Calculated properties

Compound  Space group  Theory  B0 [GPa]  experiment
NaCl-type lanthanum monotelluride  -  r2SCANh  60  bulk modulus 60.6 GPa
paraelectric cesium dihydrogen phosphate  -  r2SCAN+D3, Reuss's bound, as under hydrostatic pressure  24  -
Re2P  Pnma  DFT-HSE06  339  bulk modulus 304 GPa (powder)
Bi12GeO20  I23  r2SCAN+rVV10  68  bulk modulus 63 GPa (powder, synchrotron X-ray diffraction under pressure)
cubic strontium fluoride  -  r2SCAN0  77  bulk modulus 74 GPa
PbFeO4B  Pnma  rVV10, Reuss's bound, as under hydrostatic pressure  75  -
marcasite-type FeSe2  Pnnm  r2SCAN, Reuss's bound at 300 K  120  bulk modulus 114.1 GPa (marcasite type (ferroselite), single crystal, 298 K, third-order Birch-Murnaghan fit, pressure derivative fixed at 4.6, X-ray diffraction under pressure)
2H-SnS2  P-3m1  PBE+D3  35  bulk modulus 27.9 GPa
cubic magnesium germanide  -  optB88-vdW  52  bulk modulus 54.6 GPa (single crystal, from measured single-crystal elastic constants)
hcp Co  P63/mmc  DFT-PBE  215  bulk modulus 183 GPa
zirconium silicon sulfide (ZrSiS)  P4/nmm  DFT-HSE06  141  bulk modulus 141 GPa (tetragonal PbFCl-type, high-pressure synchrotron XRD)
CsCl-type ruthenium aluminide  -  revTPSS  222  bulk modulus 208 GPa
mullite-type Mn2BiO5  -  DFT (LDA)  177  bulk modulus 138 GPa (synchrotron powder XRD in diamond anvil cell)
Y3Ga5O12  Ia-3d  r2SCAN+D3  179  bulk modulus 175 GPa (garnet, single crystal, from measured elastic constants, Brillouin scattering)
Cu2Y  Imma  DFT-PBEsol  94  -
chalcopyrite zinc silicon phosphide  -  vdW-DF3-opt2  88  bulk modulus 97.5 GPa (powder)
zinc aluminate spinel  Fd-3m  LAK  210  bulk modulus 211 GPa (polycrystal)
L12 ZrRh3  Pm-3m  DFT-PBEsol  239  -
rock-salt KBr  Fm-3m  r2SCANh  16  bulk modulus 14.8 GPa
rock-salt BaSe  Fm-3m  r2SCAN+rVV10, Reuss's bound at 300 K  39  bulk modulus 41.5 GPa
CrOCl  Pmmn  HSEsol, Reuss's bound, as under hydrostatic pressure  5  bulk modulus 29 GPa (orthorhombic FeOCl-type layered ambient phase, single crystal, single-crystal x-ray diffraction in diamond anvil cell)
bismuthinite (Bi2S3)  Pnma  optB86b-vdW, Reuss's bound, as under hydrostatic pressure  36  bulk modulus 36.6 GPa (pressure-volume equation of state)
Be4Si2O9H2  Cmc21  rVV10  74  bulk modulus 70 GPa (bertrandite, single crystal, isothermal, static compression)
NdB6  Pm-3m  SCAN  184  bulk modulus 205 GPa (single crystal, 200 K, ultrasonic)
antifluorite sodium sulfide  -  DFT-r2SCAN  31  bulk modulus 49.4 GPa (antifluorite, isothermal, literature value used as model input)
fcc gold  -  PET-MAD, Reuss's bound at 300 K, on a structure that the potential relaxed and DFT didn't  114  bulk modulus 167 GPa (fcc, commercial purity)
Ga2Au  Fm-3m  RPBE  60  -
cubic boron arsenide  -  PBE+D3  139  bulk modulus 148 GPa (zinc blende)
beta-silver iodide  P63mc  OFR2  34  bulk modulus 24 GPa (B4, 295 K)
delafossite cuprous chromite  -  B3LYP  162  bulk modulus 156.7 GPa (powder, high-pressure X-ray diffraction)
Ca4LaO(BO3)3  Cm  LAK  105  -
aluminum oxyhydroxide (AlO(OH))  Pmn21  HSE06+D3  184  bulk modulus 162.9 GPa (single crystal, Brillouin scattering)